First-principles data

When B at a substitutional site in rhombohedral graphite (C) (1-in-32 replacement) is calculated with rev-vdW-DF2, the lattice parameter a is 2.478 Å, the lattice parameter c is 9.881 Å, the average nearest-neighbor distance at the 3-coordinate dopant site is 1.492 Å and the volume change per atom is 0.034 %.
When the (11-20) facet of rhombohedral Cd5SeTe4 (#160) (film 9.2 angstroms in thickness) is calculated with GGA-PBE, the ionisation energy is 5.39 eV.
When a neutral vacancy on the Ge sublattice (site 3 of 3) in rhombohedral SiGe7 (#160) (Si-rich chemical potentials, 32 atoms per supercell, biaxial ε∥ = +1.6% in (111)) is calculated with optB88-vdW (remark: doubtful: it includes the strain energy of another functional's geometry), the formation energy is 2.50 eV.
When the (11-20) surface of BaSrPI (R3m) (9.2 Å film) is calculated with GGA-PBEsol, the surface energy γ is 0.60 J/m².
We ran GGA-PBE on wurtzite CdS (#186) and found that its enthalpy of formation is -0.66 eV atom⁻¹. Measurements on CdS (P63mc) find a formation enthalpy of -144 kJ/mol (298 K).
We ran PBE+D3(BJ) on In2AlGaSe2Te2 (Pm) and found that its average layer-to-layer distance is 8.362 Å.
When the (0 0 1) facet of orthorhombic Ti4ZrN5 (#71) (film 7.6 angstroms in thickness) is calculated with r²SCAN, the DOS within ~0.2 eV of EF is 0.502 states/eV per atom.
When trigonal Al2InP2As (#156) is calculated with PET-OMat-S (machine-learned potential), the mean atomic volume is 23.5 Å³ per atom.
When B2 AlSc is calculated with GGA-PBEsol, the DOS within ~0.4 eV of EF is 0.490 states/eV per atom.
We ran GGA-PBEsol on ferroelectric LiNbO3 (R3c) and found that its mean atomic volume is 10.5 Å³ per atom. In the lab, LiNbO3 (R3c) shows a volume of 10.55 Å³/atom (diffraction).
When the (11-20) facet of trigonal PtSeTe (#156) (film 3.9 angstroms in thickness) is calculated with GGA-PBEsol (remark: doubtful), the ionisation energy is 4.35 eV.
We ran rev-vdW-DF2 on monoclinic SnCdI3Br (#8) and found that its average electron effective mass is 0.63 m_0.
When Se replacing I in a sheet of In2SbI (with 11.1% selenium) is calculated with r²SCAN, the height difference Δz between the highest and lowest atoms is 5.722 Å, the average nearest-neighbor distance at the 3-coordinate dopant site is 2.721 Å and the relative change in area per atom is -3.204 %.
When rhombohedral AlGa2In2P5 (#160) is calculated with GGA-PBE (remark: without LO-TO splitting), the top zone-centre optical mode is 428 cm⁻¹.
When triclinic Ge2SnSiO8 (#1) is calculated with LDA, the enthalpy of formation is -2.03 eV atom⁻¹.
When BeBrCl (Ima2) is calculated with r²SCAN+rVV10 (remark: doubtful: it includes the strain energy of another functional's geometry), the ΔH_mix relative to BeBr2 (Ibam) and BeCl2 (Ibam) is 2.713 meV per atom.
When Sb replacing Se in hexagonal WSeTe (#187) (1-in-8 replacement) is calculated with MACE-MPA-0 (machine-learned potential) (remark: doubtful: it includes the strain energy of another functional's geometry), the energy of substitution is 1.86 eV.
We ran LDA on a 2D slab of monoclinic Zr2Se3S3 (#6) (2-layer) (remark: doubtful) and found that its ionisation energy is 5.39 eV.
We ran rSCAN on a neutral vacancy on the In sublattice (site 2 of 4) in monoclinic GaIn2AsSb2 (#6) (24 atoms per supercell, pure elements as reference) (remark: doubtful: it includes the strain energy of another functional's geometry) and found that its formation energy is 3.13 eV.
When a (100) surface slab of ZnMg4O5 (slab thickness ca. 9 Å, Miller indices {211} in the underlying cubic lattice, Sn substitution at the outermost Mg positions) is calculated with HSE, the theoretical min. direct gap is 2.168 eV.
We ran GGA-PBEsol on the (1 0 0) facet of tetragonal InScLi2O4 (#119) (film 4.2 angstroms in thickness) and found that its conduction band minimum below the vacuum level is 2.90 eV.
We ran GGA-PBEsol on Cu substituting for Ir (next to 3 Ga and 6 Th) in ThIrGa (P31m) (1 in 9) and found that its DOS within ~0.4 eV of EF is 0.605 states/eV per atom.
We ran GGA-PBEsol on tetragonal SnGe (#119) and found that its DOS within ~0.4 eV of EF is 0.443 states/eV per atom and its alloy formation energy referenced to the I41/amd phases of tin and germanium is 37.74 meV per atom.
When a 2D slab of trigonal In2SeS (#156) (2-layer) is calculated with PBE+D3(BJ), the ionisation energy is 5.75 eV.
We ran LDA on Li replacing Mg (site 2 of 2) in monoclinic Zn2MgO3 (#8) (1-in-6 replacement) and found that its lattice parameter a is 11.64 Å, its cell length b is 3.194 Å, its lattice parameter c is 7.563 Å, its average nearest-neighbor distance at the 4-coordinate dopant site is 1.952 Å and its volume change per atom is -0.919 %.
When Hf3ZrO8 (P-42m) is calculated with GGA-PBEsol, the enthalpy of formation is -3.52 eV atom⁻¹.
We ran GGA-PBEsol on h-BN-type MgO and found that its lattice parameter a is 3.494 Å, its lattice parameter c is 4.194 Å, its D_calc is 3.019 g/cm^3, its mean nearest-neighbour (NN) spacing is 2.017 Å and its minimum interatomic distance is 2.017 Å. In experiments on MgO (periclase, Fm-3m), the density is 3.6 g/cm³ (298 K).
When the (11-20) facet of rhombohedral FeNi (#166) (film 8.7 angstroms in thickness) is calculated with GGA-PBEsol, the work function is 4.42 eV.
We ran MS2 on the (0 1 0) facet of orthorhombic W2GeSi3 (#38) (film 9.2 angstroms in thickness) (remark: doubtful: it includes the strain energy of another functional's geometry) and found that its surface energy γ is 2.39 J/m².
We ran GGA-PBEsol on a (111) surface slab of In2Au (around 11 Å in thickness) and found that its DOS within ~0.2 eV of EF is 0.435 states/eV per atom.
We ran HSE06+D3(BJ)-ATM on a neutral N vacancy (site 3 of 4) in InSc3N4 (Pmm2) (32-atom cell) and found that its theoretical largest gap near EF is 1.310 eV and its theoretical HOMO-LUMO energy gap ΔEHL is 0.000 eV.
When PbSb2O6-type SrSb2O6 (P-31m) is calculated with GGA-PBE, the lattice parameter a is 5.367 Å and the lattice parameter c is 5.457 Å. Experiment gives it a = 5.272, c = 5.366 Å.